r2SCAN+rVV10 run on AlSbSiO₆ (P3) finished: theoretical direct gap Eg^dir = 2.24 eV
r2SCAN+rVV10 run on Ba3Zn2O5 (P21/c) finished: theoretical direct gap Eg^dir = 2.23 eV
DFT-HSE06 run on AgBr (silver bromide) (P4̄2₁m) finished: theoretical direct gap Eg^dir = 2.27 eV, theoretical Eg^SOC = 1.95 eV [experiment: AgBr (Fm-3m): band gap 2.68 eV (0 K, indirect); AgBr (phase not stated): smallest direct gap 4.44 eV (4.2 K, exciton peak plus binding energy, optical absorption)]
DFT-HSE06 run on akimotoite (magnesium metasilicate) (R3̄) finished: theoretical direct gap Eg^dir = 8.27 eV [experiment: MgSiO3 (enstatite, Pbca): band gap 8.8 eV (300 K, normal-incidence specular reflectance)]
DFT-HSE06 run on Cu₂FeAlSe₄ (I4̄2m) finished: theoretical direct gap Eg^dir = 1.25 eV, theoretical Eg^SOC = 1.15 eV
r2SCAN+U run on CuCoInO₄ (Cm) finished: theoretical direct gap Eg^dir = 0.59 eV
DFT-HSE06 run on Mg₃Fe₂Ga₄Te₁₂ (I4̄2m) finished: theoretical direct gap Eg^dir = 1.16 eV, theoretical Eg^SOC = 1.13 eV
DFT-HSE06 run on pentahydrite (MgSO₄·5H₂O) finished: theoretical direct gap Eg^dir = 7.47 eV
DFT-HSE06 run on Be₂SiON₂ (Pmc2₁) finished: theoretical direct gap Eg^dir = 7.39 eV
r2SCAN0 run on CsPO3 (C2221) finished: theoretical direct gap Eg^dir = 8.20 eV, mass per unit volume = 3.68 g/cm³, decomposition energy (negative if stable) = 22 meV per atom
DFT-HSE06 run on Sr₂AlSbO₆ (Fm3̄m) finished: theoretical direct gap Eg^dir = 4.23 eV
DFT-HSE06 run on K3CrH7 (Fmm2) finished: theoretical direct gap Eg^dir = 4.64 eV
DFT-HSE06 run on MgO (Fm-3m) finished: theoretical direct gap Eg^dir = 6.54 eV [experiment: band gap 7.8 eV (magnesia)]
DFT-HSE06 run on Cu₂SiS₃ (Cmc2₁) finished: theoretical direct gap Eg^dir = 2.63 eV [experiment: Cu2SiS3 (Cc): band gap 2.56 eV (powder)]
r2SCAN+U run on LuNiO₂ (P2₁/m) finished: theoretical direct gap Eg^dir = 1.51 eV
DFT-HSE06 run on KGd2Cl4 (C2/m) finished: theoretical direct gap Eg^dir = 1.31 eV
DFT-r2SCAN run on SrSnGeO₅ (C2/c) finished: theoretical direct gap Eg^dir = 3.33 eV
DFT-r2SCAN run on MgGa2GeO6 (P-1) finished: theoretical direct gap Eg^dir = 3.06 eV
DFT-r2SCAN run on SrCrTiO₆ (P1̄) finished: theoretical direct gap Eg^dir = 1.95 eV
DFT-HSE06 run on LiZn₂ScS₄ (R3̄m) finished: theoretical direct gap Eg^dir = 3.43 eV
DFT-HSE06 run on Rb₂HfW₃O₁₂ (R3̄m) finished: theoretical direct gap Eg^dir = 4.02 eV, theoretical Eg^SOC = 3.75 eV
r2SCAN+rVV10 run on Hg₄PoTe₃ (Cm) finished: theoretical direct gap Eg^dir = 0.43 eV
DFT-HSE06 run on Sr₂Ge (distrontium germanide) (Fm3̄m) finished: theoretical direct gap Eg^dir = 0.76 eV
DFT-r2SCAN run on Al₂SiO₅ (C2/c) finished: theoretical direct gap Eg^dir = 6.90 eV [experiment: Al2SiO5 (Pnma): band gap 9.1 eV (single crystal, XPS valence edge plus core-level electron energy loss onset)]